Calculated properties

PBEsol predicts that trigonal MoW₂SiC₄ (space group P3m1, no. 156) has a formation energy of 0.39 eV per atom.

PET-OMAD-S (machine-learned potential) gives tetragonal GaCd₂CuSe₄ (space group I4̄2m, no. 121) a formation energy of -0.49 eV per atom.

N12 predicts that triclinic Pd₂P₄S₅O₇ (space group P1, no. 1) has a formation energy of -1.11 eV per atom.

PBEsol gives cubic InAgSc₂ (space group Fm3̄m, no. 225) a formation energy of -0.43 eV per atom.

PBEsol predicts that orthorhombic CdSr₂BaTe₄ (space group Cmmm, no. 65) has a formation energy of -1.32 eV per atom.

PBEsol predicts that tetragonal AuPtTi (space group I4mm, no. 107) has a formation energy of -0.74 eV per atom.

PBEsol+SOC predicts that ZrNbC2 (space group R3m) (remark: doubtful: it includes the strain energy of another functional's geometry) has a formation energy of -0.52 eV per atom.

r2SCAN predicts that tetragonal ordered MgSe₀.₅Te₀.₅ (space group I4̄2d, no. 122) has a formation energy of -1.25 eV per atom.

LDA gives rhombohedral Ca₂AsI (space group R3̄m, no. 166) a formation energy of -1.65 eV per atom.

vdW-DF-cx gives VTiCN (space group R-3m) (remark: doubtful: it includes the strain energy of another functional's geometry) a formation energy of -1.19 eV per atom.

PBEsol+D3 predicts that rhombohedral SnIn₂CdO₆ (space group R3̄, no. 148) has a formation energy of -1.53 eV per atom.

r2SCAN predicts that triclinic HfAg₂BaSe₃S (space group P1, no. 1) has a formation energy of -1.23 eV per atom.

optB88-vdW predicts that LaCuS2 (space group P-421m) has a formation energy of -1.56 eV per atom.

RPA@r²SCAN gives cubic CuLi₃ (space group Fm3̄m, no. 225) a formation energy of 0.04 eV per atom.

LDA gives cubic perovskite TiPbO₃ a formation energy of -2.67 eV per atom. When TiPbO3 (P4mm) is measured, the formation enthalpy is -1194 kJ/mol, or -2.476 eV/atom (298 K, Kubaschewski's thermochemical tables).

rMS-RPBEl predicts that hexagonal CuZr₆P₂ (space group P6̄2m, no. 189) (remark: doubtful: it includes the strain energy of another functional's geometry) has a formation energy of -0.76 eV per atom.

HSE06 gives CoNi2Ga (space group P4/mmm) (remark: doubtful) a formation energy of -0.31 eV per atom.

LDA predicts that rhombohedral C₃GeSi₁₀ (space group R3m, no. 160) (remark: doubtful: it includes the strain energy of another functional's geometry) has a formation energy of 0.38 eV per atom.

HSE06 gives Hg3PtSn8 (space group Pm-3m) a formation energy of 0.04 eV per atom.

PET-OMat-S (machine-learned potential) predicts that monoclinic La₆Sb₂Bi₃As (space group C2, no. 5) has a formation energy of -1.18 eV per atom.

PET-MAD-S 1.6 (machine-learned potential) predicts that tetragonal Zn₄CsP₂As (space group P4/mmm, no. 123) has a formation energy of -0.42 eV per atom.

SevenNet-l3i5 (machine-learned potential) predicts that orthorhombic ordered Sn₀.₅Si₀.₁₂₅Ge₀.₃₇₅ (space group Pmm2, no. 25) has a formation energy of 0.05 eV per atom.

LDA predicts that trigonal Pd₂ZrO₆ (space group P3̄1m, no. 162) (remark: doubtful: it includes the strain energy of another functional's geometry) has a formation energy of -1.66 eV per atom.

PET-MAD-S 1.6 (machine-learned potential) gives tetragonal In₃CuLa (space group I4mm, no. 107) a formation energy of -0.48 eV per atom.